DFT results

Within PBEsol, a nanosheet of In2Te3 is found to have a work function of 5.34 eV.
Within PET-OMat-S+D3(BJ) (machine-learned potential), Mg2BaP2 (space group P-3m1, #164) (under biaxial strain of +2.25% in the (0001) plane, other dimensions fixed) is found to have an energy relative to the unstrained cell of 9.790 meV/atom and a mean in-plane stress, positive in tension of 2.687 GPa.
Within PET-OMat-S (machine-learned potential), CdIBr (space group P4/nmm) is found to have a volume of 33.3 Å³/atom.
Sn2GeSi3N8 (space group C2, #5) (biaxially strained by -0.8% in the (001) plane) was studied in PET-OMat-S (machine-learned potential), where its volume equals 11.7 Å³/atom.
fcc Ba was studied in PBE, where its density of states within about 0.2 eV of the Fermi level equals 1.678 states/eV per atom, its mean Fermi velocity equals 2.381 10⁵ m/s, its Drude plasma energy (mean over directions) equals 2.401 eV and its resistivity times mean free path, ρλ (mean over directions) equals 26.02 10⁻¹⁶ Ω m².
Within PBE, Si3GeSn2 (space group I-4m2, #119) is found to have a volume of 25.9 Å³/atom.
When PbAu2P2 (Cmcm) is measured, a = 3.236, b = 11.371, c = 11.218 Å (diffraction, on the paper's own axes). Within PBE, PbAu2P2 (space group Cmcm, #63) is found to have a density of 10.18 g/cm³, a mean distance to the nearest neighbour of 2.422 Å, a lattice constant a of 3.315 Å, a lattice constant b of 11.53 Å, a lattice constant c of 11.32 Å and a mean distance from the P site to its 4 nearest neighbours of 2.297 Å.
Within PBE+U, TiEu3O5 (space group I4/mcm, #140) is found to have a largest spin moment on one atom of 6.740 μB.
As measured, Mg0.5Zn0.5O (alloy, P63mc) has a band gap of 4.5 eV (film). Within PBE, ordered Mg0.5Zn0.5O (space group Pmn21, #31) is found to have a calculated band gap of 1.79 eV.
When unstrained WO3 (P21/c) is measured, the density is 7.16 g/cm³ (specific gravity). Within PBE, WO3 (space group P-421m, #113) (biaxially strained by +1% in the (001) plane) is found to have a lattice constant a of 7.723 Å, a lattice constant c of 3.869 Å, a density of 6.672 g/cm³, a mean distance to the nearest neighbour of 1.814 Å, a shortest distance from W to its first shell of neighbours of 1.810 Å and a longest distance from W to its first shell of neighbours of 2.077 Å.
Within rVV10, MgSnO2 (space group P4mm) is found to have a density of 4.012 g/cm³, a mean distance to the nearest neighbour of 2.071 Å, a lattice constant a of 3.900 Å, a lattice constant c of 4.762 Å and a mean distance from the Mg site to its 4 nearest neighbours of 2.013 Å.
Experiment gives Ru (P63/mmc) a volume of 13.57 Å³/atom (diffraction). Within PBE, face-centered cubic Ru is found to have a volume of 13.8 Å³/atom.
pentlandite Co9S8 (biaxially strained by +2% in the (001) plane) was studied in PET-OMAD-S (machine-learned potential), where its energy relative to the unstrained cell equals 8.562 meV/atom and its mean in-plane stress, positive in tension equals 5.032 GPa.
Within GFN1-xTB (tight binding), ordered W0.5Mo0.5Se2 (space group P-6m2, #187) (biaxially strained by +2.4% in the (0001) plane) is found to have an energy relative to the unstrained cell of 11.94 meV/atom and a mean in-plane stress, positive in tension of 3.944 GPa.
Within GW (G0W0@PBE), ZrPCl (space group P3m1, #156) is found to have a calculated band gap of 2.31 eV.
As measured, SiO2 (P42/mnm) has a shear modulus of 220 GPa (stishovite), a Young's modulus of 531 GPa (ultrasonic sound velocities), a C11 of 455 GPa (single crystal, Brillouin scattering), a C12 of 211 GPa (stishovite (rutile structure), 298 K) and a C13 of 203 GPa (stishovite (rutile structure), 298 K). stishovite (SiO2) (space group P42/mnm, #136) was studied in PBEsol, where its shear modulus (Hill average) equals 205.7 GPa, its Young's modulus (Hill average) equals 500.1 GPa, its elastic constant C11 equals 416.4 GPa, its elastic constant C12 equals 202.2 GPa and its elastic constant C13 equals 187.9 GPa.
Within PBE, AlGa2P2As (space group P3m1, #156) is found to have a transverse speed of sound in a polycrystal of 3.469 km/s and an elastic Debye temperature of 410.2 K.
Within PET-OMat-S (machine-learned potential), FeSc3Y3Sb2 (space group Amm2, #38) is found to have a bulk modulus of 62 GPa.
In the lab, unstrained CrSb (P63/mmc) shows an ordered moment of 2.84 μB (for Cr, 290 K). Within PBE+rVV10L, NiAs-type CrSb (ε_[11-20] = -1%, uniaxial) is found to have a density of states within about 0.2 eV of the Fermi level of 0.563 states/eV per atom, a mean Fermi velocity of 4.650 10⁵ m/s, a spin polarisation near the Fermi level of 32.05 % and a largest spin moment on one atom of 2.851 μB.
Within vdW-DF-cx, ordered Ga0.5Al0.5Sb (space group Cm, #8) ([100], [010] shear strain component = +4.5%) is found to have a calculated band gap of 0.34 eV.
MnCdS2 (space group Cm, #8) (ε_[100] = +2.4%, uniaxial) was studied in LDA, where its net magnetic moment equals 0.00 μB/atom.
Na2ZnTe2 (space group P21/c) was studied in SevenNet-l3i5 (machine-learned potential) (remark: without LO-TO splitting), where its highest zone-center phonon frequency equals 182 cm-1.
ZnBi (space group Pbca) (+1.6% biaxial strain in the (001) plane, other dimensions held) was studied in PBEsol, where its density of states within about 0.4 eV of the Fermi level equals 0.164 states/eV per atom, its energy relative to the unstrained cell equals 4.020 meV/atom and its mean in-plane stress, positive in tension equals 1.596 GPa.
Within PBE+D3(BJ), VMoS3Se (space group P3m1, #156) (ε_[1-100] = +1.5%, uniaxial) is found to have a lattice constant a of 3.210 Å, a lattice constant c of 12.03 Å, a density of 5.031 g/cm³, a mean distance to the nearest neighbour of 2.393 Å, a shortest distance from Se to its first shell of neighbours of 2.482 Å and a longest distance from Se to its first shell of neighbours of 2.493 Å.